Simulation summary

* Fe₆Ga₃Al₂V (space group Immm): PBEsol theoretical density 7.859 g/cm^3, mean nearest-neighbour distance 2.445 Å, cell parameter a 4.020 Å, unit-cell edge length b 5.668 Å, c lattice constant 12.04 Å, average distance between Al and its 8 nearest neighbours 2.461 Å
* GaBiS2 (space group P2/c): optB88-vdW D(E) averaged from about 0.4 eV below to about 0.4 eV above EF 0.123 states/eV per atom
* monostrontium ruthenate (space group I4/mcm), +2% uniaxial strain parallel to [001]: PBEsol+DMFT largest screened d-shell local moment in the paramagnetic phase 1.199 μ_B, maximum instantaneous local moment of a d shell 1.846 μ_B, quasi-particle mass in units of the bare band mass 2.614
* Al₃BN₄ (space group P-43m), +1% equibiaxial strain in (110): PET-OMat-S (machine-learned potential) average volume per atom 9.5 Å³/atom
* LiBeAs (space group P63/mmc): PET-OMat-S (machine-learned potential) ΔEf -0.01 eV/atom
* PbZnSeTe (space group P3m1): PBEsol0+SOC average volume per atom 31.8 Å³/atom
* ordered Ba₀.₅Sr₀.₅TeO₃ (space group R-3): MACE-MPA-0+D3(BJ) (machine-learned potential) elastic stiffness constant C44 16.99 GPa, Poisson's ratio νH in the Hill approximation 0.306, longitudinal wave speed cL in a polycrystal 3.675 km s⁻¹, aggregate shear-wave velocity VS 1.944 km s⁻¹, θD^el 240.1 K
* GaSi₂HS (space group P3m1): LDA ΔEf -0.28 eV/atom
* V₅Sn (space group Cmmm): PBEsol (remark: without LO-TO splitting) highest-frequency Γ mode without LO–TO splitting 336 1/cm
* RhPtAl₂ (space group Fm-3m): mBEEF average volume per atom 13.5 Å³/atom
* ordered Mg₀.₇₅Cd₀.₂₅Se (space group P-43m): HSE06 (remark: doubtful: it includes the strain energy of another functional's geometry) mixing energy relative to MgSe and CdSe in the F-43m structure 0.601 meV atom⁻¹
* baddeleyite-type NbNO: r2SCAN average high-frequency dielectric constant 9.394, n_avg (long-wavelength limit, mean over directions) 3.065
* InGa3Al2Sb6 (space group Pmm2): r2SCAN average volume per atom 30.1 Å³/atom
* NdInOSe₂ (space group P4/nmm): HSE06 average volume per atom 22.2 Å³/atom
* CSe (space group Pnma): rVV10 average volume per atom 25.6 Å³/atom
* IrBiS (space group Pca21): HSE06 calculated band gap 1.27 eV
* CdI2Cl (space group C2): HSE06 aggregate shear-wave velocity VS 0.703 km s⁻¹, θD^el 64.62 K
* GaSn (space group C2/m): WC average volume per atom 23.2 Å³/atom
* ordered SrMgSi₀.₅Ge₀.₅ (space group Pmc2₁): HSE06 average volume per atom 25.6 Å³/atom
* HfSnS2Te2 (space group P3m1): r2SCAN+rVV10 lowest ω_opt(Γ) (< 0 if imaginary) 16.80 1/cm
* ordered LiTaSe₀.₅S₁.₅ (space group P3m1): PBEsol θD^el 383.1 K
* germanium disulphide (space group I-42d), -1.2% equibiaxial strain in (110): rev-vdW-DF2 (remark: doubtful: it relaxed to a cell whose proportions differ from the given one's by over 8%; without LO-TO splitting) highest-frequency Γ mode without LO–TO splitting 384 1/cm
* aluminium nitride (space group P4₂/mnm): LDA ΔEf -1.67 eV/atom [experimental value: AlN (P63mc): formation enthalpy -1.65 eV/atom (298 K, Kubaschewski thermochemical tables)]
* Cs2Ag2HfSe2S2 (space group C2): HSE06 theoretical density 5.147 g/cm^3, mean nearest-neighbour distance 2.755 Å, cell parameter a 14.37 Å, unit-cell edge length b 6.313 Å, c lattice constant 6.274 Å, angle between the a and c axes of the conventional cell 90.28 degrees